Computed values

formula	space group	method	remark	theoretical band gap [eV]	observed
ScZr$_3$Sn$_2$	P$\bar{4}$m2	r2SCAN meta-GGA	-	0.00	-
Sr$_3$CaMnTi$_3$O$_{12}$	Pma2	HSE06 hybrid DFT	-	2.45	-
Co(PO$_4$)(OH)	P$\bar{1}$	r2SCAN+U	-	0.98	-
Rb$_2$LiPuBr$_5$	Cmc2$_1$	HSE06 hybrid DFT	-	1.12	-
BaLaMn$_2$O$_6$	P4/mmm	HSE06 hybrid DFT	-	0.00	-
Sr$_4$ZnFe$_3$O$_{12}$	Im$\bar{3}$m	HSE06 hybrid DFT	-	0.00	-
Pd$_2$Sn$_8$Sb	P1	r2SCAN meta-GGA	-	0.00	-
Fr$_2$TlCuI$_6$	Fm$\bar{3}$m	HSE06 hybrid DFT	-	0.00	-
Li4(BH4)(NH2)3	I213	HSE06 hybrid DFT	-	5.23	-
Li2AgAlF6	R3	r2SCAN meta-GGA	-	3.81	-
Ca4Cu4Si3	Cmcm	HSE06 hybrid DFT	-	0.00	-
La3Rh4P4	Immm	r2SCAN meta-GGA	-	0.00	-
tetragonal BiOBr	P4/nmm	GW (G₀W₀@r2SCAN)	-	3.54	optical gap 2.72 eV (powder, Kubelka-Munk plot, indirect (exponent 1/2), UV-vis diffuse reflectance)
Sc$_4$Se$_2$S	Cmmm	r2SCAN meta-GGA	-	0.00	-
yttrium indate (YInO$_3$)	P6$_3$cm	GW (G₀W₀@r2SCAN)	-	4.00	band gap 3.8 eV (powder, diffuse reflectance edge)
TaPd5Zn4	P4/mmm	r2SCAN meta-GGA	-	0.00	-
LiVN$_2$	I$\bar{4}$2d	HSE06 hybrid DFT	-	2.26	-
NaCuPd$_2$F$_8$	P$\bar{1}$	HSE06 hybrid DFT	-	1.00	-
Tl$_3$TbBi$_2$Te$_6$	C2/m	HSE06 hybrid DFT	4f levels left out	1.05	-
NdZnPO	R$\bar{3}$m	HSE06 hybrid DFT	4f levels left out	2.00	-
Ca$_6$ZnSi$_2$	Immm	r2SCAN meta-GGA	-	0.00	-
monoclinic Tl₃Ac₂UTe₆	C2/m, no. 12	r2SCAN+rVV10	-	0.89	-
NaCo2As3O10	P-1	HSE06 hybrid DFT	-	3.51	-
K3BrF2	Immm	r2SCAN+rVV10	-	5.28	-